First-principles data

1. trigonal Zn2BeSeTe2 [No. 156], (11-20) face, 10.2 Å thick film: HISS computed smallest direct gap 3.090 eV
2. tetragonal Ba2HfO4 (barium hafnium oxide) [No. 139], (001) face, 6.7 Å thick film: DFT-r2SCAN (remark: doubtful: the cell, or its vacuum, may be too small for this result) computed smallest direct gap 3.178 eV
3. tetragonal Cs2CaI4 (cesium calcium iodide) [No. 139], (100) face, 6.0 Å thick film: HISS computed smallest direct gap 5.367 eV
4. rhombohedral FrKCl2 (francium potassium chloride) [No. 166], (11-20) face, 9.3 Å thick film: HSE12s+SOC computed smallest direct gap 5.251 eV
5. rhombohedral YLuO3 (yttrium lutetium oxide) [No. 161], (11-20) face, 11.4 Å thick film: DFT-r2SCAN computed smallest direct gap 3.733 eV
6. RhAsTe, slab model of the (001) surface, thickness t ≈ 12 Å: HISS computed smallest direct gap 0.799 eV
7. LaY3S6 [P21/m], (010) surface, 6.0 Å film: DFT-HSE06 computed smallest direct gap 3.072 eV
8. orthorhombic Cd2ZnSe3 (cadmium zinc selenide) [No. 44], (010) face, 6.3 Å thick film: DFT-r2SCAN computed smallest direct gap 1.883 eV; vs observed: bulk Cd2ZnSe3 (alloy, P63mc): band gap 1.99 eV (295 K, photoluminescence)
9. tetragonal LiLuS2 (lithium lutetium sulfide) [No. 141], (001) face, 8.1 Å thick film: WC computed smallest direct gap 1.983 eV
10. tetragonal RaPo3 [No. 127], (100) face, 12.3 Å thick film: DFT-HSE06 computed smallest direct gap 1.308 eV
11. trigonal Ag2SrSeTe [No. 156]: DFT-HSE06 computed smallest direct gap 1.213 eV
12. tetragonal Al3AsSb2 [No. 119], (100) face, 8.5 Å thick film: DFT-HSE06 computed smallest direct gap 1.682 eV
13. monoclinic Y2Sc3GaN6 (yttrium scandium gallium nitride) [No. 12], (100) face, 13.7 Å thick film: HISS computed smallest direct gap 2.025 eV
14. orthorhombic LaMgNO [No. 29]: GW (G0W0 from PBEsol) computed smallest direct gap 2.470 eV
15. CsO3Cl [R3m], (11-20) surface, 6.3 Å film: DFT (LDA) computed smallest direct gap 5.401 eV
16. cubic Fr3IrF6 (francium iridium fluoride) [No. 225]: HSE12s computed smallest direct gap 4.242 eV
17. Ag2SnSeTe2 [Cmc21]: DFT-HSE06 computed smallest direct gap 0.605 eV
18. orthorhombic BaCaZnAs2 (barium calcium zinc arsenide) [No. 36], (110) face, 12.5 Å thick film: HSEsol computed smallest direct gap 1.420 eV
19. RhTeBr [P3m1]: evGW0@PBEsol computed smallest direct gap 1.729 eV
20. monoclinic Sn2Ge3Se4Te [No. 8], (010) face, 4.1 Å thick film: DFT-HSE06 computed smallest direct gap 1.597 eV
21. CdGa4Bi4S [R3m], (010) surface, 8.9 Å film: BEEF-vdW computed smallest direct gap 0.521 eV
22. monoclinic TlCu3Se2 (thallium copper selenide) [No. 12], (110) face, 11.1 Å thick film: DFT-HSE06 computed smallest direct gap 1.744 eV
23. orthorhombic Ga2BAs2Sb [No. 44], (100) face, 5.8 Å thick film: HSEsol+SOC computed smallest direct gap 0.954 eV
24. NaIn2I3 [Immm], (001) surface, 7.2 Å film: TM computed smallest direct gap 1.701 eV